Simulation summary

rev-vdW-DF2 run on 1T-TaSe2 (P-3m1), sheet, 2 layers finished: DOS within ~0.2 eV of E_F = 0.535 states/eV per atom
MACE-MPA-0 (machine-learned potential) run on NiZnAl2 (P21/m) (remark: without LO-TO splitting) finished: highest Γ-point phonon frequency = 317 cm⁻¹
r2SCAN run on wurtzite BN finished: computed E_g (direct) = 8.924 eV; vs experiment: BN (hexagonal (h-BN), P63/mmc): smallest direct gap = 6.45 eV (film, doped, 300 K, photocurrent excitation spectroscopy)
PBEsol run on monoclinic Cu₂NiPt (010) surface (C2/m, no. 12), 6.6 Å thick finished: average nearest-neighbor distance ⟨d_NN⟩ = 2.464 angstrom, separation of the film's two opposite outermost atomic planes = 5.139 angstrom, shortest interatomic distance = 2.431 angstrom
revPBE run on corundum-type Ti₂O₃ (0001) surface, 4.7 Å thick finished: DOS within ~0.2 eV of E_F = 0.661 states/eV per atom
PBE run on CdZnSn2O6 (R3), neutral Cd vacancy, 40-atom cell, from the pure elements (remark: doubtful: it includes the strain energy of another functional's geometry) finished: ΔE_f = 5.63 eV
WC run on Ca2Cd2SbAsI2 (Fmm2) finished: electron band mass = 0.22 m₀
PBE run on CsCl-type GaIr (110) surface, 6.5 Å thick finished: average nearest-neighbor distance ⟨d_NN⟩ = 2.602 angstrom, separation of the film's two opposite outermost atomic planes = 4.615 angstrom, shortest interatomic distance = 2.544 angstrom
PW91 run on rhombohedral Cu₃InO₂ (R-3m, no. 166), cadmium at the indium position, 1-in-4 replacement finished: DOS within ~0.4 eV of E_F = 0.153 states/eV per atom
PBE run on cubic FeRuPbSrO₆ (F-43m, no. 216) (remark: doubtful) finished: DOS within ~0.4 eV of E_F = 0.446 states/eV per atom
PBE+D3(BJ) run on monoclinic WTeS (C2/m, no. 12) finished: a = 26.99 angstrom, unit cell dimension b = 3.322 angstrom, c lattice constant = 5.674 angstrom, D_calc = 9.031 g/cm³, average nearest-neighbor distance ⟨d_NN⟩ = 2.504 angstrom, lattice parameter β (conventional cell) = 96.60 degrees
PBE+D3(BJ) run on monoclinic GeP (C2/m, no. 12), 2D slab, 2-layer-thick film (remark: doubtful: the k-mesh, or the interpolation on it, may be too coarse) finished: computed band gap = 0.59 eV; vs experiment: bulk GeP (C2/m): band gap = 0.9 eV
TPSS run on In2GaTe2Se (P3m1), neutral In vacancy (next to 6 Te), 24-atom cell finished: DOS within ~0.4 eV of E_F = 0.375 states/eV per atom
PBE run on CrMn2O6, sheet finished: a = 5.019 angstrom, average nearest-neighbor distance ⟨d_NN⟩ = 1.924 angstrom, vertical height h between the lowest and highest atoms = 1.909 angstrom, mean Mn–neighbor distance (6 nearest neighbors) = 1.923 angstrom
AM05+U run on monoclinic MnNaO₂ (P2/c, no. 13) finished: maximum site-projected spin moment = 3.853 Bohr magnetons; vs experiment: MnNaO2 (C2/m): ordered moment = 2.92 μB (for Mn, neutron powder diffraction)
r2SCAN run on HfZrS3Te (Cm) (remark: doubtful: it includes the strain energy of another functional's geometry) finished: heat of formation = -1.61 eV per atom